phonons alone in r2SCAN, at 300 K run on ScTiN₂ (I4₁/amd), spin-orbit: if heavy finished: ρph(300 K) = 23.00 μΩ-cm, electron λ_mfp (300 K, r2SCAN, any SOC correction applied) = 4.8 nm
r2SCAN run on LiHgI₃ (Cmc2₁) finished: high-frequency dielectric constant = 4.73
G₀W₀@r2SCAN run on MoOs₃ (P6₃/mmc) finished: hot-electron lifetime at 2 eV (G0W0) = 11.6 fs, electron inelastic mean free path λ at 2 eV in the G0W0 approximation = 6.0 nm, electron inelastic mean free path λ at 5 eV in the G0W0 approximation = 1.8 nm, inelastic lifetime τ of 2 eV holes in the G0W0 approximation = 7.0 fs, G0W0 hole inelastic mean free path at 2 eV = 2.6 nm
HSEsol run on Cs₂Te (Pnma) finished: magnetic moment = 0.00 μ_B/atom
a calculation of effective masses (r2SCAN on HSE06's structure, without spin-orbit coupling) run on PbB₂Se₄ (Pmna) (remark: or more) finished: mh* along the heaviest direction = 50 m_e
G0W0 with spin-orbit coupling run on BaSrLaBiO₆ (P1̄) finished: calculated bandgap = 3.96 eV
r2SCAN run on Cd₆RhO₈(111) surface (Fm3̄m) finished: surface formation energy = 1.16 J/m2
r2SCAN+rVV10 run on RhSbS (P2₁3) finished: V/N = 18.4 Å3/atom
r2SCAN run on LiCa₃RuO₆ (R3̄c) finished: modulus of rigidity (G) = 64 GPa, Young modulus = 161 GPa
r2SCAN run on AgHgAsO4 (Cmcm), (111) surface finished: IP = 6.37 eV
optB86b-vdW run on β-GaS (P6₃/mmc) finished: mass per unit volume = 3.86 g/cm3, E_hull (compound itself excluded from the hull) = -89 meV/atom; vs measured: density = 3.86 g/cm³ (298 K)
r2SCAN+U, with HSE06's ε∞ run on Sr3FeSi2O8 (Pmc21) finished: top of the phonon spectrum at Γ with the LO–TO correction applied = 987 cm^-1
r2SCAN+rVV10 run on Ba₂AuBi(321) surface (Fm3̄m) finished: surface formation energy = 0.63 J/m2
HSEsol run on K₂CuSb (Cmcm) finished: calculated lowest direct bandgap = 1.93 eV, calculated electronic band gap Eg with SOC included = 1.70 eV, mass per unit volume = 3.44 g/cm3, E_hull (compound itself excluded from the hull) = -18 meV/atom
r2SCAN run on Fe₅Pt(100) surface (Cmmm) finished: work function = 4.83 eV
r2SCAN run on Bi₃MgO₆(101̄1) surface (R3̄) (remark: perhaps lowered by a distortion) finished: surface formation energy = 0.32 J/m2
r2SCAN run on CuAlSiSe₄ (I4̄) finished: K0 = 46 GPa
r2SCAN+U run on γ-Fe₂WO₆ (remark: without LO-TO splitting) finished: maximum zone-center phonon frequency (no LO-TO splitting) = 881 cm^-1
derived from AMSET without the carriers' screening of phonons (r2SCAN's bands fitted to HSE06's, with spin-orbit coupling), and from the phonons' Boltzmann equation (r2SCAN+rVV10) run on In₂Te₂Se (Cc) finished: maximum p-type thermoelectric figure of merit at 600 K (κL scaled from 300 K) = 0.363
r2SCAN run on ZrNbPt₆ (P4/mmm) finished: V/N = 16.0 Å3/atom
r2SCAN run on BaPd₂InSn(201) surface (P4/nmm) finished: surface formation energy = 0.80 J/m2
r2SCAN+rVV10 run on KSn₄Te₅(201) surface (C2/m) finished: work function = 4.32 eV
HSE06 run on GaGeO₃ (P3̄1m) finished: calculated lowest direct bandgap = 3.86 eV
HSE06 run on Pr₂ThS₅ (Pnma) (remark: 4f levels left out) finished: calculated bandgap = 2.22 eV
r2SCAN run on MnB₄ (Pnnm) finished: V/N = 7.2 Å3/atom; vs measured: MnB4 (C2/m): volume = 7.33 Å³/atom (diffraction)
r2SCAN run on Zr₅Pb₃(0001) surface (P6₃/mcm) finished: surface formation energy = 1.36 J/m2
r2SCAN run on tetragonal SrWO₄ finished: highest Γ-point phonon frequency without LO–TO splitting = 928 cm^-1, relative contribution of the most intense infrared peak in the range 770–1250 cm⁻¹ to the total intensity of the whole spectrum = 51 %, IIR of the most intense line in the range 770–1250 cm⁻¹ = 1804 km/mol per formula unit, volume-normalised total infrared band strength in the range 770–1250 cm⁻¹ = 30.60 km/mol per Å³, wavenumber of the most intense infrared band in the 770–1250 cm⁻¹ region = 803 cm^-1; vs measured: highest zone-centre phonon = 921 cm⁻¹ (room-temperature Raman scattering)
Boltzmann equation in r2SCAN+rVV10 run on rocksalt MnO (Fm3̄m) (remark: without scattering by spins) finished: highest-to-lowest directional ratio of lattice thermal conductivity κl at 300 K obtained by solving the BTE with r2SCAN force constants = 1.00, lattice thermal conductivity along the least conductive direction at 300 K (BTE, r2SCAN) = 11.80 W/m·K, isotropic average of the lattice thermal conductivity tensor at 300 K (Boltzmann transport, r2SCAN meta-GGA) = 11.80 W/m·K; vs measured: thermal conductivity = 11 W/(m K) (298 K)
r2SCAN run on YPdAl (Pnma), (112) surface finished: work function = 3.80 eV
Boltzmann transport at a constant relaxation time (r2SCAN's bands fitted to HSE06's, with spin-orbit coupling) run on In₆Se₇ (P2₁/m), temperature: 600, bands: hse06, doping: 19 finished: S (p = 10¹⁹ cm⁻³, T = 600 K, constant τ) = 265 uV/K, transport effective mass at a hole density of 10¹⁹ cm⁻³ and 600 K = 0.46 m_e, Fermi surface complexity factor at a hole concentration of 10¹⁹ cm⁻³ and 600 K = 0.9, maximum p-type power factor at 600 K (τ = 10 fs) = 6.7 μW/(cm K²), maximum p-type power factor along the best axis at 600 K (τ = 10 fs) = 10.8 μW/(cm K²), p-type power factor anisotropy at 600 K (best-axis peak over worst-axis value at the same doping) = 18.1
r2SCAN with the gap of HSE06, with independent particles run on MnO(SeO₄) (C2/c) finished: film extinction coefficient at 365 nm = 0.41, refractive index n of the film at 365 nm = 2.90
r2SCAN run on Ti8C3N4 (C2/m) finished: V/N = 10.4 Å3/atom